the iron nickel arsenide FeNiAs (space group P4/nmm) was studied in DFT (r2SCAN), where its volume equals 12.9 Å³/atom.
In experiments on Ag2VO2(PO4) (C2/m), the volume is 12.33 Å³/atom (diffraction). Within DFT (r2SCAN), silver vanadium phosphorus oxide (space group C2/m) is found to have a volume of 12.2 Å³/atom.
Within DFT-PBE, iron tetrafluoride (space group I4$_{1}$md) is found to have a theoretical bandgap of 1.53 eV.
Within r²SCAN+U, NaNiVF6 (space group R3) is found to have a net spin moment of 0.00 μB per atom.
Within G0W0 from r²SCAN, β-lithium phosphate is found to have a theoretical difference between the direct and fundamental G0W0 band gaps without excitonic effects of 0.12 eV.
Within DFT (r2SCAN), YAH (yttrium orthoaluminate) is found to have a theoretical bandgap of 4.37 eV.
Within DFT (r2SCAN), Li6NiCl8 (space group Fm-3m) is found to have a theoretical minimum direct band gap of 2.72 eV.
Within DFT (r2SCAN), the rubidium iron oxide Rb$_{2}$FeO$_{3}$ (space group C2/c) is found to have an enthalpy of formation of -1.62 eV per atom.
Within DFT-PBE, the lutetium iridium selenide Lu$_{7}$Ir$_{2}$Se$_{2}$ (space group Imm2) is found to have an enthalpy of formation of -1.03 eV per atom.
Within r²SCAN+rVV10, the gallium hafnium bromide Ga$_{2}$HfBr$_{6}$ (space group P$\bar{3}$1m) is found to have a density of 4.51 g/cc, a formation energy with respect to competing phases of 52 meV/atom and a cohesive energy of 3.50 eV per atom.
Within PBEsol, fully quasi-harmonic, the europium rhodium hydride EuRhH$_{3}$ (space group Pm$\bar{3}$m) is found to have a mean linear thermal expansion coefficient at 300 K (full QHA, PBEsol) of 9.2 ppm/°C.
the potassium tin oxide K$_{2}$Sn$_{2}$O$_{3}$ (space group I2$_{1}$3) was studied in hybrid DFT (HSE06), where its theoretical minimum direct band gap equals 1.89 eV.
In the lab, CdV2O4 (Fd-3m) shows a volume of 11.74 Å³/atom (diffraction). spinel CdV$_{2}$O$_{4}$ was studied in DFT-PBE, where its volume equals 11.8 Å³/atom.
the Sr-Cu compound SrCu$_{3}$ (space group P$\bar{6}$2m) was studied in DFT (r2SCAN), where its net spin moment equals 0.00 μB per atom.
LaY2Ge6 (space group P42/nmc) was studied in DFT (r2SCAN), where its density equals 6.26 g/cc, its formation energy with respect to competing phases equals 48 meV/atom, its cohesive energy equals 4.60 eV per atom and its electronic density of states at the Fermi level N(E$_{F}$) equals 0.36 per eV per atom.
Within DFT-PBE, magnesium cyanamide (space group P4$_{2}$/mmc) is found to have a density of 1.27 g/cc and a cohesive energy of 5.50 eV per atom.
Within DFT (r2SCAN), the lithium scandium telluride LiScTe$_{2}$ (space group P$\bar{3}$m1) is found to have an enthalpy of formation of -1.40 eV per atom.
rock-salt YBi (space group Fm-3m) was studied in DFT-PBE, where its density equals 7.79 g/cc, its formation energy with respect to competing phases equals -229 meV/atom, its cohesive energy equals 4.28 eV per atom and its electronic density of states at the Fermi level N(E$_{F}$) equals 0.15 per eV per atom.
GeAs4Te7 (space group P3m1) was studied in rev-vdW-DF2, where its enthalpy of formation equals -0.02 eV per atom.
Within hybrid DFT (HSE06), F7K2Mg2Rb (space group I4/mmm, #139) is found to have a theoretical minimum direct band gap of 9.14 eV.
V$_{5}$B$_{3}$C (space group Cmcm) was studied in DFT (r2SCAN), where its volume equals 9.6 Å³/atom.
the mercury hafnium iodide Hg$_{2}$HfI$_{6}$ (space group P1) was studied in vdW-DF3-opt2, where its density equals 6.00 g/cc.
Within DFT (r2SCAN), VFe2Be (space group Fm-3m) is found to have a rigidity modulus of 117.1 GPa and an elastic modulus (E) of 298 GPa.
Within DFT-PBEsol, the Zr-Cu-Zn compound ZrCuZn (space group Imma) (compare: structure) is found to have a volume calculated with the PBEsol functional of 15.36 Å³/atom, a PBEsol formation energy of -0.217 eV per atom and a highest PBEsol on-site magnetic moment of 0.46 Bohr magnetons.
SrHg2ZnO4 (space group I4/mcm) was studied in hybrid DFT (HSE06), where its theoretical bandgap equals 3.08 eV.
Within PBEsol+DMFT at 600 K with a fixed double counting, the Co-Cu compound Co$_{2}$Cu (space group P$\bar{3}$m1) (double counting: fixed, kelvin: 600) is found to have a proportion of states on the magnetic ions at the poorer edge of the DMFT band gap, defined as 0 if the gap is absent or set by a broad band of 0.0 %.
Ba3CdON2 (space group P4/mmm) was studied in r²SCANh, where its theoretical bandgap equals 1.13 eV.
the Pa-Ni-Pt compound PaNiPt$_{2}$ (space group Cmcm) was studied in DFT (r2SCAN), where its density equals 16.70 g/cc, its formation energy with respect to competing phases equals 32 meV/atom, its cohesive energy equals 6.47 eV per atom and its electronic density of states at the Fermi level N(E$_{F}$) equals 0.47 per eV per atom.
Within r²SCAN+rVV10, La10Ru4I5 (space group Pm) is found to have a net spin moment of 0.00 μB per atom.
the Fr-Cs-Ag-Bi compound FrCs$_{4}$AgBi$_{2}$ (space group R$\bar{3}$m) was studied in r²SCAN+rVV10, where its net spin moment equals 0.00 μB per atom.
Within r²SCAN+U+rVV10, the zinc manganese fluoride ZnMnF$_{4}$ (space group I4$_{1}$md) is found to have a maximal altermagnetic spin-splitting energy of 0.24 eV, an average altermagnetic (AM) splitting of opposite-spin bands of 0.065 eV and an E(lowest non-altermagnetic order) − E(lowest altermagnetic order) of 4.2 meV per magnetic atom.
Within DFT (r2SCAN), the scandium chromium oxide ScCrO$_{4}$ (space group I4$_{1}$/a) is found to have a density of 4.31 g/cc, a cohesive energy of 5.83 eV per atom and an electronic density of states at the Fermi level N(E$_{F}$) of 0.09 per eV per atom.